{"compound": "As1 P1", "space_group": "Pnnm, #58", "method": "HSE06 with spin-orbit coupling", "calculated band gap [eV]": 0.8, "experimental value": "P0.5As0.5 (alloy, Cmce): band gap 0.26 eV (absorption edge from polarised infrared reflection)"}
{"compound": "ordered Ga0.5Al0.5N", "space_group": "Pna2_1, #33", "method": "HSE06 hybrid DFT", "calculated band gap [eV]": 4.4}
{"compound": "Cl6 Mg2 Ru1", "space_group": "C2/m, #12", "method": "r2SCANh", "calculated band gap [eV]": 3.2}
{"compound": "ordered Cu3Ta0.2Nb0.8S4", "space_group": "P-42m, #111", "method": "HSE06 hybrid DFT", "calculated band gap [eV]": 2.6}
{"compound": "Mg4 Po1 Se3", "space_group": "P-6m2, #187", "method": "HSE06 hybrid DFT", "calculated band gap [eV]": 1.0}
{"compound": "SrLaAlGeO6", "space_group": "F-43m", "method": "G0W0 with spin-orbit coupling", "calculated band gap [eV]": 6.0}
{"compound": "Cu15GaB16Se16S16", "space_group": "P1", "method": "r2SCANh", "calculated band gap [eV]": 1.4}
{"compound": "As19 Cs8 Ga27", "space_group": "R3, #146", "method": "HSE06 hybrid DFT", "calculated band gap [eV]": 0.8}